Calculated properties

Q: What does HSEsol give for a (010) slab of ordered Hf₀.₅Zr₁.₅N (Amm2) (3.8 Å thin film) (remark: doubtful: it includes the strain energy of another functional's geometry)?
A: The surface energy is 2.35 J/m2.

Q: What does r2SCAN give for germanium-site cadmium in tetragonal MoGe₂ (with 10% cadmium)?
A: The density of states within about 0.4 eV of the Fermi level is 0.382 states/eV per atom.

Task: estimate the r²SCAN+SOC result for vanadium-site arsenic in tetragonal VIr (site fraction 1/16) (remark: doubtful: it includes the strain energy of another functional's geometry).
Answer: substitution energy 1.15 eV

Task: estimate the r2SCAN result for niobium-site titanium in Nb₂Mn₃Ge (P6₃/mmc) (site fraction 1/12) (remark: doubtful).
Answer: lattice constant a 4.933 Å, lattice constant c 8.014 Å, mean distance from the doped site to its 16 nearest neighbours 2.922 Å and change in volume per atom 0.233 %

Q: What does r2SCAN give for a (0001) slab of Cu₃In₂ (P3̄m1) (21.5 Å thin film) (remark: doubtful)?
A: The density of states within about 0.2 eV of the Fermi level is 0.306 states/eV per atom.

Q: What does LDA give for a (100)-oriented slab of AuCu₂In₄ (approximately 11 Å thick, indexed in the ordered unit cell, with Sn on the outermost In sites)?
A: The density of states within about 0.2 eV of the Fermi level is 0.425 states/eV per atom.

Task: estimate the HSE06 result for a neutral nickel-on-platinum antisite defect (next to 3 In, 4 La, 1 Ni and 3 Pt) in La₂Pt₃NiIn₂ (P3m1) (cell size N_atoms = 32).
Answer: density of states within about 0.4 eV of the Fermi level 0.428 states/eV per atom

Task: estimate the r²SCAN+SOC result for a (100) slab of Ga₅NAs₄ (Imm2) (5.8 Å thin film).
Answer: ionization energy 5.29 eV

Q: What does SevenNet-l3i5 (machine-learned potential) give for YZr2N3 (I4/mmm)?
A: The volume is 13.0 Å³/atom.

Task: estimate the HSE06 result for a (010) slab of TiNb₃Ga₂ (Cmmm) (13.0 Å thin film).
Answer: theoretical band gap 0.00 eV

Q: What does TM give for a (110)-oriented slab of Mg₂AuAg (~9 Å thick)?
A: The theoretical band gap is 0.00 eV.

Task: estimate the HSE06 result for a (110) slab of YSc₈ (I4/mmm) (6.9 Å thin film).
Answer: theoretical band gap 0.00 eV

Q: What does HSE03 give for palladium-site indium (next to 3 Al and 8 Mg) in Mg₄Pd₂GaAl (P6̄m2) (site fraction 1/8) (remark: doubtful)?
A: The density of states within about 0.4 eV of the Fermi level is 0.223 states/eV per atom.

Task: estimate the r2SCAN result for a (010) slab of ZrTi₂WN₂ (Amm2) (6.9 Å thin film).
Answer: work function 3.69 eV

Task: estimate the HSE06 result for a (110) slab of Pd₇Al₃ (C2/m) (7.7 Å thin film) (remark: doubtful: it includes the strain energy of another functional's geometry).
Answer: surface energy 1.64 J/m2

Q: What does r2SCAN give for Mg₇ZnSeTe₇ (Pmm2)?
A: The transverse speed of sound in a polycrystal is 1.966 km/s and the elastic Debye temperature is 206.6 K.

Q: What does r²SCAN+D3(BJ) give for ZrSnS₂Se₂ (Cm)?
A: The mean spacing of the layers is 6.089 Å.

Q: What does PBEsol give for a sheet of HfS2?
A: The ionization energy is 6.31 eV.

Q: What does HSE06 give for Ba₂PtNi (R3m) (remark: doubtful: it includes the strain energy of another functional's geometry)?
A: The energy of formation is -0.44 eV/atom.

Q: What does r2SCAN give for a (110) slab of Co₄Ga₃Ge (P4/mmm) (4.0 Å thin film) (remark: doubtful)?
A: The work function is 4.50 eV.

Q: What does N12 give for calcium-site lanthanum in Sr₂CaCu₂ (P4/mbm) (site fraction 1/6)?
A: The substitution energy is 0.25 eV.

Task: estimate the r2SCAN result for carbon-site nitrogen in rhombohedral Ni₃C (site fraction 1/8).
Answer: lattice constant a 4.555 Å, lattice constant c 12.81 Å, mean distance from the doped site to its 6 nearest neighbours 1.864 Å and change in volume per atom 0.108 %

Q: What does r²SCAN+SOC give for Sr₄PtAg (P4/mmm)?
A: The density of states within about 0.4 eV of the Fermi level is 0.651 states/eV per atom.

Task: estimate the HSE06 result for S substituting for O in SrZnO2 (R-3m) (1 in 14).
Answer: theoretical widest gap near the Fermi level 3.615 eV and theoretical gap between filled and empty levels 3.615 eV
When SrZnO2 (Pnma) is measured, the band gap is 3.95 eV (nanostructure, optical absorption edge).

Q: What does PET-OMat-S (machine-learned potential) give for a (112̄0) slab of ScHfN₂ (R3̄m) (9.5 Å thin film)?
A: The surface energy is 2.57 J/m2.

Q: What does r2SCAN give for a neutral xenon interstitial defect in CaLa₃Se₄ (Pm3̄m) (32-atom cell, chemical potentials of the pure elements)?
A: The defect formation energy is 6.55 eV.

Q: What does PBEsol give for Hf₂TiSnS₈ (P3m1)?
A: The theoretical widest gap near the Fermi level is 0.468 eV and the theoretical gap between filled and empty levels is 0.468 eV.

Q: What does r2SCAN give for a neutral scandium-on-zirconium antisite defect (site 2 of 4) in ScHfZr₆ (Amm2) (cell size N_atoms = 32)?
A: The density of states within about 0.4 eV of the Fermi level is 0.871 states/eV per atom.

Q: What does r2SCAN give for a (001) slab of Pb₂O₃ (P2₁/c) (14.4 Å thin film)?
A: The ionization energy is 5.76 eV.

Q: What does HSE12s give for a (100) slab of FeCoPt (I4mm) (4.0 Å thin film)?
A: The work function is 4.32 eV.

Q: What does HSE06 give for gallium-site zinc (site 2 of 3) in Mg₂CuGa₈ (Cmmm) (site fraction 1/24)?
A: The substitution energy is 0.00 eV.

Task: estimate the r2SCAN result for a (112̄0) slab of PtSbSe (P3m1) (15.5 Å thin film).
Answer: density of states within about 0.2 eV of the Fermi level 0.309 states/eV per atom